We ran DFT (r2SCAN) on Li2AgSnGe (Imma) (no spin) and found that its volume is 19.0 Å³ per atom.
We ran DFT (r2SCAN) on MoLuO₃ (P2₁/c, #14) and found that its volume is 11.9 Å³ per atom.
We ran r2SCAN+rVV10 on Au₄S (P4̄3m, #215) and found that its volume is 19.8 Å³ per atom.
When NiLu₂O₄ (Fd3̄m, #227) is calculated with r2SCAN+U, the volume is 13.5 Å³ per atom.
We ran r2SCAN+U on PrEuTiO4 (Cc) and found that its volume is 13.9 Å³ per atom.
We ran r2SCAN+rVV10 on Ta3Ir3Bi2 (P21/m) and found that its volume is 20.1 Å³ per atom.
When AgZn3ScSe5 (P3m1) is calculated with r2SCAN+rVV10, the volume is 22.9 Å³ per atom.
We ran DFT (r2SCAN) on Nb₂CrAl₂Li₅O₁₀ (R3̄m, #166) and found that its volume is 8.8 Å³ per atom.
We ran hybrid DFT (HSE06) on BeP2N4 (I-42d) and found that its volume is 8.4 Å³ per atom.
When Li8Nb8WMo9B54 (P31m) is calculated with DFT (r2SCAN), the volume is 8.7 Å³ per atom.
We ran r2SCAN+rVV10 on BiGa₂CaAs (P2₁/m, #11) and found that its volume is 25.9 Å³ per atom.
We ran DFT (r2SCAN) on cubic FeVSb and found that its volume is 16.7 Å³ per atom.
When IrBi₂Se₅ (P1̄, #2) is calculated with r2SCAN+rVV10, the volume is 26.6 Å³ per atom.
We ran DFT (r2SCAN) on Mn₂ScLuSi₂ (P2₁/c, #14) and found that its volume is 17.2 Å³ per atom.
We ran r2SCAN+rVV10 on MoNbAlO₇ (P3̄m1, #164) and found that its volume is 13.5 Å³ per atom.
When AuKTe (Pmma, #51) is calculated with r2SCAN+rVV10, the volume is 32.8 Å³ per atom. Experiment gives AuKTe (P63/mmc) a volume of 30.36 Å³/atom (diffraction).
When MgHfZn2 (P3m1) is calculated with DFT (r2SCAN), the volume is 17.2 Å³ per atom.
We ran DFT (r2SCAN) on VPd2 (Immm) and found that its volume is 14.4 Å³ per atom. In the lab, it shows a volume of 14.18 Å³/atom (diffraction).
We ran DFT (r2SCAN) on Nb2Mn4Ga3C3 (Cmcm) and found that its volume is 12.4 Å³ per atom.
When TiInMn₂Te₅ (Pm, #6) is calculated with r2SCAN+rVV10, the volume is 30.0 Å³ per atom.
We ran DFT (r2SCAN) on BaAg2SiS4 (I-42m) and found that its volume is 23.1 Å³ per atom.
We ran DFT (r2SCAN) on SnFe₈ (R3̄, #148) and found that its volume is 12.6 Å³ per atom.
We ran DFT (r2SCAN) on AlIr₄Fe₂Mg (P4/mmm, #123) and found that its volume is 13.7 Å³ per atom.
We ran DFT (r2SCAN) on TaMg₂O₄ (Imm2, #44) (spin-paired calculation) and found that its volume is 11.3 Å³ per atom.